Crystal; Symmetry; System; Functional; Remark; Result; expt.
NaZnGa2; Cmcm; -; MACE-MPA-0 (machine-learned potential); -; B_0 37 GPa; -
IrPdNi5; Imm2; -; DFT (PBEsol); -; "electronic density of states near the Fermi level (within about 0.2 eV) 1.667 states/eV per atom; spin polarisation in the vicinity of the Fermi level -46.60 %; maximum spin magnetic moment on a single atom 0.683 μ_B"; -
MnBa2B2O6; C2/m, monoclinic; no spin; DFT (r2SCAN); -; cell volume per atom 12.1 A^3/atom; -
AlPd2Mn; P4/mmm, tetragonal; -; vdW-DF2; not the ground state; computed band gap 0.00 eV; -
RhNi; I41/amd; -; DFT (r2SCAN); -; "electronic density of states near the Fermi level (within about 0.2 eV) 1.559 states/eV per atom; mean magnitude of the group velocity on the Fermi surface 2.640 10⁵ m/s"; -
GdBaS2; R-3m, rhombohedral; -; SCAN+rVV10; -; magnetic moment per atom 1.80 Bohr magnetons per atom; -
CuSr2O2I; R-3m, rhombohedral; -1.6% biaxial strain in the (0001) plane; sX-LDA; -; computed minimum direct band gap 3.574 eV; -
AuKS2; Cmcm, orthorhombic; -; PET-OMat-S (machine-learned potential); -; cell volume per atom 32.8 A^3/atom; -
AgCuLa2Sr2O8; Amm2, orthorhombic; -; MACE-MPA-0 (machine-learned potential); -; cell volume per atom 14.2 A^3/atom; -
HfSe3; P21/m; -3% biaxial strain in the (001) plane; TASK; -; "onset energy of strong light absorption (abs. coeff. 10/μm) 1.828 eV; R(589 nm) 33.75 %; real part of the complex refractive index at 589 nm 3.522; extinction coefficient at 589 nm 0.903; real part of the complex refractive index at 193 nm 2.215; extinction coefficient at 193 nm 1.607"; -
BiZn3Rh4; I4/mmm, tetragonal; -; r²SCAN+SOC; -; formation enthalpy -0.30 eV/atom; -
InSc4YN6; P2/m, monoclinic; -; PET-MAD-S 1.6 (machine-learned potential); -; "Hill shear modulus 134.4 GPa; E_VRH 322.6 GPa; Voigt-Reuss-Hill Poisson ratio ν_VRH 0.200; aggregate compressional wave velocity V_P 8.178 km s⁻¹; transverse acoustic velocity v_T in polycrystalline form 5.008 km s⁻¹; Debye temperature derived from elastic moduli 717.5 K"; -
NiOs2W; P4/mmm, tetragonal; -; PBEsol+SOC; -; computed band gap 0.00 eV; -
NbZrI6; P-31m, trigonal; -; r²SCAN+rVV10; doubtful: a missing or small moment may come from starting with too little spin, or none; electronic density of states near the Fermi level (within about 0.2 eV) 0.919 states/eV per atom; -
Hf3CN2; C2/m, monoclinic; C2/m order with 50% unlike pairs; DFT (LDA); -; electronic density of states near the Fermi level (within about 0.4 eV) 0.262 states/eV per atom; -
LiSe; P63/mmc; -; DFT (PBEsol); doubtful: the gap is so narrow that the bands may be crossed or inverted; computed band gap 0.03 eV; -
fcc Ar; Fm-3m; +1.6% biaxial strain in the (111) plane, other dimensions held; rVV10; doubtful; m_h* (harmonic average over directions) 2.433 m_0; -
Ga2InSc2N5; P-1, triclinic; -; optB88-vdW; doubtful: it includes the strain energy of another functional's geometry; formation enthalpy -1.04 eV/atom; -
Sn4Si3; R3m, rhombohedral; +2% biaxial strain in the (0001) plane; PET-OMat-S (machine-learned potential); -; "E_strained − E_unstrained 6.851 meV atom⁻¹; average in-plane normal stress (+ tensile, − compressive) 1.869 GPa"; -
Zn5Ba6O15; R32, rhombohedral; -; DFT (r2SCAN); -; cell volume per atom 14.8 A^3/atom; -
GaIn3As3P; Cm, monoclinic; -; PET-MAD-S 1.6+D3(BJ) (machine-learned potential); -; formation enthalpy -0.38 eV/atom; -
PtCaO3; Cmcm, orthorhombic; -; DFT (r2SCAN); -; electron effective mass 1.08 m_0; -
In2HoO4Cl; P4/mmm, tetragonal; on the lattice of HoBi2O4Cl; hybrid DFT (HSE06); -; magnetic moment per atom 0.50 Bohr magnetons per atom; -
In5AlP6; Pm; -; DFT (r2SCAN); -; cell volume per atom 24.8 A^3/atom; -
thallium antimony ditelluride; R-3m, rhombohedral; -; DFT (PBEsol); -; cell volume per atom 32.4 A^3/atom; volume = 32.93 Å³/atom (diffraction)
MgSnSSe; -; nanosheet; DFT (PBEsol); -; computed band gap 1.48 eV; -
Al4MgSr; P6/mmm, hexagonal; -; hybrid DFT (HSE06); -; computed band gap 0.00 eV; -
Y2CoPt; P4/mmm; on the lattice of Y2CoNi; DFT (r2SCAN); -; "mean nearest-neighbor separation 2.917 Å; average Pt-site bond length (8 nearest neighbors) 2.949 Å"; -
MoMgN2; P6_3/mmc, hexagonal; +1% uniaxial strain along [11-20], other dimensions held; PBEsol0; -; computed band gap 1.99 eV; -
GaAgY; C2/m, monoclinic; -; BEEF-vdW; -; cell volume per atom 21.7 A^3/atom; -
ZnHgSeTe; P-4m2, tetragonal; -; LAK; doubtful: it includes the strain energy of another functional's geometry; formation enthalpy -0.36 eV/atom; -
TiHfSi; P4/nmm, tetragonal; -; mBEEF; -; electronic density of states near the Fermi level (within about 0.2 eV) 0.694 states/eV per atom; -